Calculated properties

At the HSE06 level, orthorhombic Si₂W (Pnma, no. 62) (biaxially strained by -0.8% in the (001) plane) shows a volume of 13.9 Å³ per atom. When unstrained Si2W (I4/mmm) is measured, the volume is 13.48 Å³/atom (diffraction).

At the HSE06 level, orthorhombic AuInPd₄ (Cmmm, no. 65) (remark: doubtful: it relaxed to a cell whose proportions differ from the given one's by over 8%; without LO-TO splitting) shows a highest zone-center phonon frequency of 187 cm⁻¹.

At the PBEsol level, Ag3Ge (Pm-3m) shows a formation energy of 0.07 eV per atom.

According to r2SCAN, chalcopyrite As₂SiZn (I4̄2d, no. 122) (uniaxially strained by +1.2% along [001]) has a mean electron effective mass of 0.31 electron masses.

According to PBEsol, cubic CrH₃ (Pm3̄m, no. 221) (remark: doubtful: differences from other cells or methods may come from unequal k-meshes, smearings or other settings) has a largest spin moment on one atom of 1.585 μB.

According to PBEsol, rhombohedral Al₂CNOY (R3̄m, no. 166) (remark: doubtful: the gap is so narrow that the bands may be inverted) has a hole mass (harmonic mean over directions) of 0.449 m_e.

At the PET-OMat-S (machine-learned potential) level, ZrPd2Sb (P63/mmc) shows a volume of 19.0 Å³ per atom.

At the rev-vdW-DF2 level, rhombohedral As₂GeTe₄ (R3̄m, no. 166) shows a lattice constant a of 4.125 Å, a lattice constant c of 39.60 Å, a density of 6.255 g/cm³, a mean distance to the nearest neighbour of 2.902 Å, a shortest distance from As to its first shell of neighbours of 2.857 Å and a longest distance from As to its first shell of neighbours of 3.017 Å. As measured, it has a = 4.083, c = 40.38 Å (trigonal) and a density of 6.26 g/cm³ (trigonal, X-ray density).